Simulation summary

The (0001) surface of α-quartz GeO2 (P3221) (7.7 Å film) was studied in rev-vdW-DF2, where its ionization potential equals 8.37 eV.
Within PBEsol, Ge3Si(11-20) (R3m) (6.0 Å layer with hydrogen surface passivation) is found to have an ionization potential of 4.59 eV.
The (100) surface plane of HfTiO4 (hafnium titanate) (I-4m2) (7.8 Å slab) was studied in PBE, where its ionization potential equals 6.86 eV.
The (110) surface of CaCl2 (Fm-3m) (9.4 Å film) was studied in rev-vdW-DF2, where its ionization potential equals 6.39 eV.
Within HSE06@PBE, hexagonal lanthanum sesquioxide(0001) (6.0 Å slab) is found to have an ionization potential of 6.66 eV.
Hg5Se4Te(100) (I-4m2) (8.8 Å slab) was studied in LAK, where its ionization potential equals 5.33 eV.
Within PBE, the (001) surface plane of HfO2 (hafnium(IV) oxide) (Pbca) (10.2 Å slab) is found to have an ionization potential of 7.23 eV.
Within HSE03, a nanosheet of NiBr2 (nickelous bromide) (R-3m) (number of layers: 3) is found to have an ionization potential of 7.21 eV.
MgCd3S2Se2(010) (Cm) (10.5 Å slab) was studied in PBE, where its ionization potential equals 5.91 eV.
The (001) surface of pyrite-type PtP2 (Pa-3) (11.4 Å film) was studied in SCAN, where its ionization potential equals 5.60 eV.
Within r2SCAN, 2H-gallium(III) antimonide(11-20) (10.7 Å slab) is found to have an ionization potential of 4.91 eV. When GaSb (F-43m) is measured, the ionisation energy is 4.76 eV.
Within r2SCAN, AgO4I(110) (I-42m) (14.7 Å slab) is found to have an ionization potential of 6.94 eV.
The (010) surface of LuTaO4 (Pc) (5.0 Å film) was studied in LDA, where its ionization potential equals 7.76 eV.
Within PBEsol, In3PAsSb(11-20) (P3m1) (6.5 Å slab) is found to have an ionization potential of 4.92 eV.
Ga2AlSbAs2(100) (I-4m2) (4.1 Å slab) was studied in r2SCAN, where its ionization potential equals 5.11 eV.
Within r2SCAN, a nanosheet of Sb4S3Te3 (Cm) (number of layers: 1) (remark: doubtful) is found to have an ionization potential of 5.88 eV.
Within revPBE, a sheet of Ge4TeSe3 is found to have an ionization potential of 4.32 eV.
Within HSE06, alpha-ytterbium(II) hydride(110) (5.9 Å slab) (remark: 4f levels left out) is found to have an ionization potential of 5.10 eV.
The (010) surface of CdZn2SSe2 (Cm) (6.1 Å film) was studied in HSE06@PBE, where its ionization potential equals 6.45 eV.
Within r2SCAN, the (110) surface plane of CsCl (caesium chloride) (Pm-3m) (8.4 Å slab) is found to have an ionization potential of 5.69 eV. In the lab, CsCl (Pm-3m) shows an ionisation energy of 7.71 eV (photoelectric threshold).
SnHf3O8(001) (Immm) (6.8 Å slab) was studied in PBE, where its ionization potential equals 7.69 eV.
Within PBEsol, CuPt-ordered InGaAs2(11-20) (R3m) (8.3 Å slab) is found to have an ionization potential of 4.98 eV.
A nanosheet of WSSe (R3m) (number of layers: 4) was studied in MS2 (remark: doubtful), where its ionization potential equals 5.76 eV.
Within vdW-DF, a sheet of MoSSe (Cm) (2 layers) (remark: doubtful) is found to have an ionization potential of 5.41 eV.
A sheet of HfZrS4 (P2/m) (3 layers) was studied in r2SCAN+D3(BJ)-ATM, where its ionization potential equals 6.73 eV.
Within rSCAN, a nanosheet of Mg2Br3Cl is found to have an ionization potential of 7.10 eV.
Within r2SCAN+D3(BJ), a sheet of Bi2Sb2SeS5 (remark: doubtful) is found to have an ionization potential of 6.24 eV.
LiNbO3-type magnesium metasilicate(11-20) (4.8 Å slab) was studied in r2SCAN, where its ionization potential equals 6.55 eV.
A sheet of 3R-MoS2 (R3m) (1 layer) was studied in HSE06@PBE (remark: doubtful: the step to a band edge, which was taken from another method's bands, may not hold here), where its ionization potential equals 6.11 eV. Measurements on MoS2 (2H monolayer, P63/mmc) find an ionisation energy of 6.02 eV (monolayer, UPS).
A nanosheet of tetradymite-type Bi2SeTe2 (number of layers: 2) was studied in r2SCAN+D3(BJ), where its ionization potential equals 5.37 eV.
Within PBEsol, the (110) surface plane of titanium(IV) oxide(B) (C2/m) (10.7 Å slab) is found to have an ionization potential of 7.34 eV. Experiment gives TiO2 (P42/mnm) an ionisation energy of 8.2 eV ((110) face).
Within HSE06@PBE, a sheet of InGaSSe (P3m1) (4 layers) (remark: doubtful) is found to have an ionization potential of 5.35 eV.